Calculated properties

compound & space group & case & functional & remark & result & experiment \\
\hline
Ba$_3$NaO$_9$Ru$_2$ & No. 194 & Ru-site Mn (MnRu), 1 in 4 & HSE06 & not the ground state & calculated largest energy gap near the Fermi level 1.022 eV; calculated HOMO-LUMO gap 0.000 eV; net spin magnetization integrated over the cell 9 μ_B; largest local spin magnetic moment μ$_{spin}$ 2.232 μ_B & - \\
alpha-Cu3V2O8 & P-1 & - & HISS & - & calculated largest energy gap near the Fermi level 3.794 eV; calculated HOMO-LUMO gap 3.794 eV; largest local spin magnetic moment μ$_{spin}$ 0.800 μ_B & band gap = 2.18 eV (powder, diffuse reflectance) \\
Ca$_2$CrN$_3$ & No. 2 & Ca-site Mg (MgCa) (site 1 of 2), 1 in 12 & PBEsol & - & calculated largest energy gap near the Fermi level 0.695 eV; calculated HOMO-LUMO gap 0.695 eV & - \\
O$_5$PdTe$_2$ & No. 15 & Te-site Se (SeTe), 1 in 8 & GW (G₀W₀@r2SCAN) & - & calculated largest energy gap near the Fermi level 2.416 eV; calculated HOMO-LUMO gap 2.416 eV & - \\
I$_3$Rb & No. 62 & - & evGW@r2SCAN & - & calculated largest energy gap near the Fermi level 4.317 eV; calculated HOMO-LUMO gap 4.317 eV & - \\
ScAuO3 & Cmmm & neutral Au interstitial, 30-atom cell & r2SCAN0 & - & calculated largest energy gap near the Fermi level 0.881 eV; calculated HOMO-LUMO gap 0.881 eV; net spin magnetization integrated over the cell 1 μ_B; largest local spin magnetic moment μ$_{spin}$ 0.379 μ_B & - \\
Al4PAs2Sb & Amm2 & - & r2SCAN+SOC & - & calculated largest energy gap near the Fermi level 0.987 eV; calculated HOMO-LUMO gap 0.987 eV & - \\
C$_3$N$_6$Y$_2$ & No. 12 & C-site As (AsC) (site 2 of 2), 1 in 9 & PBEsol & doubtful & calculated largest energy gap near the Fermi level 1.046 eV & - \\